r2SCAN gives LaPdP (P63/mmc) a ρ of 7.23 g/cc, a decomposition energy (negative if stable) of -81 meV/atom, a cohesive energy of 5.25 eV atom⁻¹ and a D(E_F) of 0.16 per eV per atom.
r2SCAN+rVV10 gives tetragonal MoIn7Ga8Sb16 (I-42m, #121) a B_0 of 50 GPa.
HSE06 predicts that ZnAl2O4 spinel (remark: or more) has a smallest HSE06 direct gap between the first and second conduction bands near the band edge of 3 eV.
a search for hops corrected in HSE06 (with a learned potential, which alone relaxed some or all structures) gives pseudobrookite-type Sc2TiO5 (ion: Cu, by: interstitial, directions: 1) a HSE06 diffusion barrier for interstitial copper along the most favourable path of 0.818 eV.
HSE06 gives monoclinic Ca2V3O8 (C2/m, #12) (remark: the magnetic order is undecided) a maximum on-site magnetic moment of 0.79 μ_B, a saturation magnetization of 0.22 T and an energy of the lowest non-ferromagnetic order relative to the ferromagnetic state of 0.0 meV per magnetic atom.
As measured, NaAsS2 (P21/c) has a band gap of 2.23 eV. HSE06 predicts that NaAsS2 (R-3) has a computed E_g^dir of 3.19 eV.
HSE06+D3 gives tetragonal Ag2ZnSiTe4 (I-4, #82) a computed VBM–CBM gap of 1.73 eV.
r2SCAN+rVV10 predicts that the (11-20) rhombohedral In6SnBr8 surface (R-3, #148) has a surface energy per unit area of 0.19 J m-2.
r2SCAN predicts that triclinic Ca8In3 (P-1, #2) has a formation energy per atom of -0.42 eV atom⁻¹.
the study of a defect (r2SCAN, along one configuration coordinate) predicts that an antimony dopant on a sulfur site in cubic ordered Mg0.75Cd0.25S (P-43m, #215) has a full width at half maximum of the defect emission at 300 K of 0.40 eV and a Huang-Rhys factor of the defect of 17.6.
r2SCANh predicts that triclinic NiW23N48 (P1, #1) has a formation energy per atom of -0.13 eV atom⁻¹.
r2SCAN+U gives triclinic FeSnF6 (P-1, #2) a ρ of 4.36 g/cc and a decomposition energy (negative if stable) of -47 meV/atom.
r2SCAN+rVV10, against HSE06's band edges predicts that a bromine dopant on a sulfur site in monoclinic Bi4Sb2S9 (C2/c, #15) has a position of the defect's donor level below E_CBM of 0.36 eV, an acceptor CTL w.r.t. VBM of 1.56 eV and an energy separation between the deepest defect level and the nearest band edge of 0.36 eV.
r2SCAN gives PdAuIn2 (Fm-3m) a ρ of 11.84 g/cc, a decomposition energy (negative if stable) of 106 meV/atom, a cohesive energy of 3.39 eV atom⁻¹ and a D(E_F) of 0.23 per eV per atom.
the study of doping limits (r2SCAN+rVV10, against HSE06's band edges) predicts that NaMgAs (P4/nmm) has an n-type doping limit below the conduction band minimum of -0.39 eV, a p-type pinning energy relative to the VBM of -0.06 eV and a lower of the n-type and p-type doping limits of -0.39 eV.
r2SCAN gives the (001) tetragonal Ho5Tl3 surface (I4/mcm, #140) a work function Φ of 3.99 eV.